First-principles data

Compound & Space group & System & Functional & Remark & Result & experiment \\
\hline
NaCdSi & P4/nmm & - & LDA & - & formation energy 0.1 eV/atom & - \\
trigonal Al3NAs2 & #164 & - & r2SCAN & doubtful: the cell is unstable against strain in DFT & elastic constant C11 60.49 GPa; elastic constant C12 207.7 GPa; elastic constant C13 83.01 GPa; elastic constant C33 205.6 GPa; elastic constant C44 41.45 GPa & - \\
tetragonal Au3Sr4Sb & #139 & +2% biaxial strain parallel to (001) & PET-OMAD-S (machine-learned potential) & - & energy relative to the unstrained cell 5.443 meV/atom; mean in-plane stress, positive in tension 1.553 GPa & - \\
tetragonal Ru5NbC4 & #123 & - & TM & - & formation energy 0.7 eV/atom & - \\
Ni7GaAs2 & I4/mmm & - & SCAN & - & calculated band gap 0.0 eV & - \\
tetragonal Pd2USi2 & #139 & - & mBEEF & - & density of states within about 0.4 eV of the Fermi level 1.295 states/eV per atom; largest spin moment on one atom 2.256 μB & ordered moment = 1.96 μB (powder, for U, 4.2 K, neutron diffraction) \\
orthorhombic GeSi6C & #38 & - & MS0 & - & density of states within about 0.2 eV of the Fermi level 0.039 states/eV per atom & - \\
rhombohedral PdCoO3 & #146 & ordered, space group R3, 62% unlike pairs & LDA & doubtful: it includes the strain energy of another functional's geometry & formation energy -1.0 eV/atom & - \\
hexagonal Sb2Si3S9 & #176 & +2% biaxial strain parallel to (0001) & r2SCAN+D3(BJ) & - & calculated smallest direct gap 2.312 eV & - \\
La2AgPb & Fm-3m & - & PBEsol & - & elastic constant C44 22.38 GPa; Poisson's ratio (Hill average) 0.384; longitudinal speed of sound in a polycrystal 2.972 km/s; transverse speed of sound in a polycrystal 1.290 km/s; elastic Debye temperature 141.4 K & - \\
rhombohedral Al3In4N7 & #160 & - & HSE06 & - & calculated smallest direct gap 2.487 eV; hole mass (harmonic mean over directions) 0.658 m_e & - \\
tetragonal TaCs2OBr5 & #107 & - & HSE06 & - & volume 36 Å³/atom & - \\
orthorhombic CdNa2Br4 & #65 & [001] axis strained by -2.25%, remaining dimensions unchanged & PBEsol & doubtful & hole mass (harmonic mean over directions) 1.519 m_e & - \\
tetragonal AlLiS2 & #122 & - & PBEsol & - & density 2.059 g/cm³; mean distance to the nearest neighbour 2.306 Å; lattice constant a 5.585 Å; lattice constant c 10.14 Å; mean distance from the Li site to its 4 nearest neighbours 2.435 Å & - \\
h-BN & - & +1% [1-100] uniaxial strain & r2SCAN+rVV10 & doubtful & hole mass (harmonic mean over directions) 1.011 m_e & - \\
tetragonal Al4Au4PdNi3Pt4 & #107 & - & LDA & doubtful: it includes the strain energy of another functional's geometry & formation energy -0.5 eV/atom & - \\
tetragonal FeLiO2 & #141 & AFM ↑↓↑↓ & HSE06 & - & magnetic moment 0.0 μB/atom & - \\
trigonal FeMn2Ba3O9 & #156 & -0.75% biaxial strain parallel to (0001) & PBEsol & - & volume 12 Å³/atom & - \\
tetragonal FeCoV & #129 & - & MACE-MPA-0 (machine-learned potential) & - & bulk modulus 189 GPa & - \\
K3Ag2AuAs2 & C2/m & +2.4% biaxial strain in the (001) plane & HSEsol & - & calculated smallest direct gap 1.646 eV & - \\
tetragonal AlLi3La2Ge4 & #115 & using the La2Li3AlSn4 cell parameters & r2SCAN & - & mean distance to the nearest neighbour 2.841 Å; mean distance from the Ge site to its first shell of neighbours 2.723 Å & - \\
trigonal Al6Te2Se3S & #156 & - & HSE06+D3 & - & electron effective mass 0.45 m_e & - \\
rhombohedral TiCr2CoSe6 & #146 & - & PET-OMat-S (machine-learned potential) & - & lowest optical phonon at the zone centre (negative if imaginary) 86.89 cm⁻¹ & - \\
orthorhombic V2CrCN2 & #69 & - & BEEF-vdW & - & magnetic moment 0.0 μB/atom & - \\
Sn2ZnSSe2 & Cmc21 & on the lattice of Cd2ZnSSe2 & PBEsol & - & density of states within about 0.4 eV of the Fermi level 0.183 states/eV per atom & - \\
tetragonal NbTiAs & #129 & - & r2SCAN+SOC & - & density of states within about 0.2 eV of the Fermi level 0.611 states/eV per atom & - \\
orthorhombic CrSI & #59 & - & HSE06 & - & largest spin moment on one atom 2.886 μB & - \\
tetragonal ZrGeO4 & #115 & - & PBEsol & - & formation energy -2.4 eV/atom & - \\
trigonal V3S2Te4 & #156 & FM state & v2-sregTM & - & magnetic moment 0.3 μB/atom & - \\
orthorhombic CSe2 & #64 & - & r2SCAN+rVV10 & doubtful: it includes the strain energy of another functional's geometry & formation energy 0.7 eV/atom & - \\
rhombohedral MoTi2CrN4 & #160 & using the CrTi2ZrN4 cell parameters & PBEsol & - & density of states within about 0.2 eV of the Fermi level 0.506 states/eV per atom; spin polarisation near the Fermi level 4.87 %; largest spin moment on one atom 2.140 μB & - \\
tetragonal Rh8Ru & #139 & - & PET-OMAD-S (machine-learned potential) & without LO-TO splitting & highest zone-center phonon 238 cm-1 & - \\